DFT results

Al₆GaN₇ in R3m, (0001) biaxial strain, ε = +3%
functional: GGA-PBEsol
volume: 11 Å³/atom

AlCu₂InO₄ in P-3m1, (10-10) biaxial strain, ε = -1.5%
functional: GGA-PBEsol
volume: 12 Å³/atom

Ba₃O₉Ti₂Zr in Pmm2, +1% [001] uniaxial strain
functional: GGA-PBEsol
volume: 13 Å³/atom

In3Ga2AlAsN5 in P3m1
functional: GGA-PBEsol
volume: 15 Å³/atom

tin triphosphide in R-3m
functional: r²SCAN
volume: 21 Å³/atom
lab value: volume = 20.65 Å³/atom (diffraction)

Al5As4Sb in I-4m2, -0.5% biaxial strain in the (001) plane
functional: PET-MAD-S 1.6 (machine-learned potential)
volume: 24 Å³/atom

MnO₆RbV in Imma, (100) biaxial strain, ε = +0.75%
functional: DFT-LDA
volume: 13 Å³/atom

AuInSn₂ in Fm-3m
functional: GGA-PBE
volume: 25 Å³/atom